Computed values

Compound & Space group & System & Functional & Result & lab value \\
\hline
BiZnK$_{4}$As & R3m, #160 & - & PET-OMAD-S (machine-learned potential) & C44 0.79 GPa & - \\
LaSi2NbO8 & I-4m2 & +2.4% biaxial strain in the (100) plane & PBEsol & calculated lowest direct band-gap energy E$_{dir}$ 2.152 eV & - \\
BiSbTe$_{3}$ & - & 2D form & vdW-DF-cx & calculated band gap 0.88 eV & - \\
ReMo$_{2}$S$_{5}$Se & - & 2D form, -0.8% biaxial strain in its plane & PBE & average nearest-neighbor distance ⟨d$_{NN}$⟩ 2.409 angstrom; distance between the outermost atomic planes 3.273 angstrom; minimum first-shell coordination distance d$_{min}$ of Se 2.545 angstrom; longest Se–X distance (X = first-shell neighbor) 2.547 angstrom & - \\
Nb$_{2}$ScKO$_{6}$ & I$\bar{4}$2m, #121 & - & PBEsol & density of states within about 0.2 eV of the Fermi energy 0.603 states/eV per atom & - \\
InAuCuZr$_{2}$ & Cmmm, #65 & - & PBEsol & theoretical density 9.860 g/cm^3; average nearest-neighbor distance ⟨d$_{NN}$⟩ 2.690 angstrom; unit cell dimension a 10.30 angstrom; b lattice parameter 10.52 angstrom; lattice parameter c 3.469 angstrom; mean distance between the copper site and the 9 closest atoms 2.732 angstrom & - \\
AlBN2 & P-4m2 & +2% biaxial strain in the (100) plane, other dimensions held & GW (G0W0 from PBE) & calculated lowest direct band-gap energy E$_{dir}$ 4.337 eV & - \\
monoclinic ZrO$_{2}$ & - & -1.6% biaxial strain in the (100) plane & rigid-ion Morse (force field) & strain energy per atom 8.701 meV/atom; mean in-plane normal stress in the tension-positive convention -7.466 GPa & - \\
ordered Mo$_{0.5}$W$_{0.5}$Se$_{2}$ & P$\bar{3}$m1, #164 & +2.4% uniaxial strain along [11-20], other dimensions held & PBE & calculated band gap 0.77 eV & Mo0.5W0.5Se2 (monolayer, P63/mmc): optical gap 1.57 eV (monolayer, 300 K, photoluminescence) \\
AsSbSeTe$_{2}$ & R3m, #160 & - & PET-OMAD-S+D3(BJ) (machine-learned potential) & E$_{form}$ -0.12 eV atom⁻¹ & - \\
beta-quartz SiO$_{2}$ & - & +1.6% biaxial strain in the (10-10) plane, other dimensions held & HSE06@PBE & calculated lowest direct band-gap energy E$_{dir}$ 7.392 eV & unstrained SiO2 (P42/mnm): optical gap 8.75 eV (single crystal, 290 K, optical absorption threshold) \\
ε-Ti$_{2}$N & P4$_{2}$/mnm, #136 & +1.5% uniaxial strain along [100] & PBE & lattice parameter c 3.028 angstrom; theoretical density 4.877 g/cm^3; average nearest-neighbor distance ⟨d$_{NN}$⟩ 2.079 angstrom; minimum first-shell coordination distance d$_{min}$ of Ti 2.079 angstrom; longest Ti–X distance (X = first-shell neighbor) 2.090 angstrom; average lateral strain -0.531 % & unstrained Ti2N (P42/mnm): a = 4.945, c = 3.034 Å (database), density 4.913 g/cm³ (X-ray density) \\